How well do first-principles methods describe UO2Br2·3H2O (P21/c)?

### Volume
| source | value | notes |
|---|---|---|
| r2SCAN+rVV10 | 13.9 Å³/atom | calculated |
| lab | 14.55 Å³/atom | 193 K, diffraction |